HfZr3S8 (I-42m), at 1 GPa; revPBE; orientationally averaged effective hole mass (harmonic average): 0.462 m₀
ZnSnO3 (R32); PBEsol; orientationally averaged effective hole mass (harmonic average): 1.607 m₀
BaPbZr$_{2}$O$_{6}$ (I$\bar{4}$2m); RPBE; orientationally averaged effective hole mass (harmonic average): 1.246 m₀
La$_{5}$YO$_{9}$ (R3), +2.4% isotropic strain within the (0001) plane; PBE; orientationally averaged effective hole mass (harmonic average): 2.101 m₀; total energy per atom referenced to zero strain: 11.97 meV atom⁻¹; average of the two in-plane principal stresses (tension taken as positive): 4.907 GPa
InAl$_{2}$P$_{3}$ (P3m1); PBE+D4; orientationally averaged effective hole mass (harmonic average): 0.298 m₀
CaMg$_{2}$Bi$_{2}$ (P$\bar{3}$m1), [0001] axis strained uniaxially by -1.5%; LDA (VWN); orientationally averaged effective hole mass (harmonic average): 0.073 m₀; vs measured: unstrained CaMg2Bi2 (P-3m1): hole mass = 0.46 m_e (single crystal, density-of-states mass from room-temperature Seebeck and Hall data)
CdHfMoO$_{6}$ (P312); vdW-DF-C09; orientationally averaged effective hole mass (harmonic average): 1.141 m₀; Voigt–Reuss–Hill shear modulus: 53.09 GPa; E$_{VRH}$: 140.8 GPa; elastic stiffness coefficient c$_{11}$: 282.6 GPa; elastic stiffness coefficient c$_{12}$: 158.5 GPa
Ag$_{4}$ClI$_{3}$ (P3m1), +2% [11$\bar{2}$0] uniaxial strain, lateral dimensions fixed; LDA; orientationally averaged effective hole mass (harmonic average): 0.562 m₀; total energy per atom referenced to zero strain: 1.460 meV atom⁻¹; stress along the uniaxial loading direction (positive for tension): 0.816 GPa
Cs$_{4}$BaBr$_{6}$ (R$\bar{3}$c), [11$\bar{2}$0] axis strained uniaxially by +3.6%; PBE (remark: doubtful); orientationally averaged effective hole mass (harmonic average): 2.163 m₀
titanium dioxide-II (Pbcn), [001] axis strained uniaxially by -0.8%; optB88-vdW; orientationally averaged effective hole mass (harmonic average): 1.158 m₀; total energy per atom referenced to zero strain: 0.550 meV atom⁻¹; stress along the uniaxial loading direction (positive for tension): -2.115 GPa; vs measured: unstrained TiO2 (anatase, I41/amd): hole mass = 0.8 m_e (298 K)
HfSnS4 (P-3m1); r2SCAN+rVV10; orientationally averaged effective hole mass (harmonic average): 0.817 m₀
GaAlN$_{2}$ (Cm), [010] axis strained uniaxially by +1%; PBEsol; orientationally averaged effective hole mass (harmonic average): 0.601 m₀; total energy per atom referenced to zero strain: 0.983 meV atom⁻¹; stress along the uniaxial loading direction (positive for tension): 2.981 GPa
CaZn$_{5}$O$_{6}$ (Cm); PBE (remark: doubtful); orientationally averaged effective hole mass (harmonic average): 0.740 m₀
Y$_{2}$InGaO$_{6}$ (P$\bar{6}$m2); PBEsol; orientationally averaged effective hole mass (harmonic average): 1.110 m₀
tetragonal strontium bismuth tantalate, -1% isotropic strain within the (001) plane; PBEsol; orientationally averaged effective hole mass (harmonic average): 1.559 m₀; total energy per atom referenced to zero strain: 3.131 meV atom⁻¹; average of the two in-plane principal stresses (tension taken as positive): -3.589 GPa
InAl$_{3}$P$_{2}$As$_{2}$ (Pm), +0.8% isotropic strain within the (001) plane; PBE; orientationally averaged effective hole mass (harmonic average): 0.212 m₀; total energy per atom referenced to zero strain: 1.369 meV atom⁻¹; average of the two in-plane principal stresses (tension taken as positive): 1.173 GPa